Simulation summary

Q: What does r2SCAN give for La2AgGa3 (P3m1) (at 1.5 GPa) (remark: without LO-TO splitting)?
A: The highest optical phonon frequency at Γ is 190 cm-1.

Task: estimate the PBEsol result for tetragonal HfPt2 (I4/mmm) (remark: without LO-TO splitting).
Answer: highest optical phonon frequency at Γ 153 cm-1

Q: What does SevenNet-0 (machine-learned potential) give for rhombohedral LaRhF6 (R-3) (remark: without LO-TO splitting)?
A: The highest optical phonon frequency at Γ is 514 cm-1.

Task: estimate the PET-MAD-S 1.6 (machine-learned potential) result for trigonal In5GaP4Bi2 (P3m1) (remark: without LO-TO splitting).
Answer: highest optical phonon frequency at Γ 342 cm-1

Q: What does PBEsol give for MnZnSn2O6 (R3) (remark: without LO-TO splitting)?
A: The highest optical phonon frequency at Γ is 576 cm-1.

Task: estimate the r2SCAN result for orthorhombic In5AlN6 (Cmmm) (remark: without LO-TO splitting).
Answer: highest optical phonon frequency at Γ 605 cm-1

Q: What does PET-OMat-S+D3(BJ) (machine-learned potential) give for tetragonal CuGa3As2Te2 (P-4m2) (under biaxial strain of -0.5% in the (110) plane) (remark: without LO-TO splitting)?
A: The highest optical phonon frequency at Γ is 257 cm-1.

Q: What does PET-MAD-S 1.6 (machine-learned potential) give for trigonal CdZn5S5Se (P3m1) (remark: without LO-TO splitting)?
A: The highest optical phonon frequency at Γ is 348 cm-1.

Task: estimate the LDA result for tetragonal In2SnS (I-42d) (+1.5% (001) biaxial strain, out-of-plane dimension fixed) (remark: without LO-TO splitting).
Answer: highest optical phonon frequency at Γ 224 cm-1

Q: What does r2SCAN give for trigonal InGa3Al2As6 (P3m1) (remark: without LO-TO splitting)?
A: The highest optical phonon frequency at Γ is 376 cm-1.

Q: What does PBEsol give for ZnSe (R3m) (remark: without LO-TO splitting)?
A: The highest optical phonon frequency at Γ is 242 cm-1.
Experimentally, ZnSe (zinc blende, F-43m) has a highest zone-centre phonon of 205 cm⁻¹ (powder, 300 K, Raman scattering).

Q: What does PBEsol give for tetragonal Zr6WPt (I4/mmm) (-1.6% uniaxial strain parallel to [110]) (remark: without LO-TO splitting)?
A: The highest optical phonon frequency at Γ is 200 cm-1.

Task: estimate the PET-OMat-S (machine-learned potential) result for cubic RuPt3 (Pm-3m) (remark: without LO-TO splitting).
Answer: highest optical phonon frequency at Γ 181 cm-1

Q: What does PBEsol give for KSrI3 (Cmcm) (at 2 GPa) (remark: without LO-TO splitting)?
A: The highest optical phonon frequency at Γ is 157 cm-1.

Q: What does r2SCAN give for tetragonal LaLuCu2O2S2 (P4mm) (remark: without LO-TO splitting)?
A: The highest optical phonon frequency at Γ is 516 cm-1.

Task: estimate the PET-OMAD-S (machine-learned potential) result for rhombohedral Ta2NbMo3 (R-3m) (remark: without LO-TO splitting).
Answer: highest optical phonon frequency at Γ 370 cm-1

Task: estimate the r2SCAN result for tetragonal AuCuIn2Se4 (I-4) (remark: without LO-TO splitting).
Answer: highest optical phonon frequency at Γ 211 cm-1

Q: What does SG4 give for monoclinic ScIn2AlO6 (C2/m) (remark: without LO-TO splitting)?
A: The highest optical phonon frequency at Γ is 693 cm-1.

Q: What does PBEsol give for LaScNi2Sn2 (P-3m1) (at 3 GPa) (remark: without LO-TO splitting)?
A: The highest optical phonon frequency at Γ is 240 cm-1.

Task: estimate the PBEsol result for ScCdNi4 (F-43m) (+2% uniaxial strain along [001], other dimensions held) (remark: without LO-TO splitting).
Answer: highest optical phonon frequency at Γ 339 cm-1

Q: What does GFN1-xTB (tight binding) give for trigonal B2NP (P3m1) (under biaxial strain of +2% in the (10-10) plane) (remark: without LO-TO splitting)?
A: The highest optical phonon frequency at Γ is 900 cm-1.

Task: estimate the PBEsol result for tetragonal LiHg2AlSe4 (I-4) (under biaxial strain of +1% in the (110) plane) (remark: without LO-TO splitting).
Answer: highest optical phonon frequency at Γ 357 cm-1

Task: estimate the LDA result for orthorhombic PbSi3CGe3 (Pmm2) (under biaxial strain of +3.6% in the (100) plane) (remark: without LO-TO splitting).
Answer: highest optical phonon frequency at Γ 688 cm-1

Task: estimate the PET-MAD-S 1.6 (machine-learned potential) result for HfZrTi2Ni4Ge4 (Pm) (+2.25% shear strain between [010] and [001]) (remark: without LO-TO splitting).
Answer: highest optical phonon frequency at Γ 293 cm-1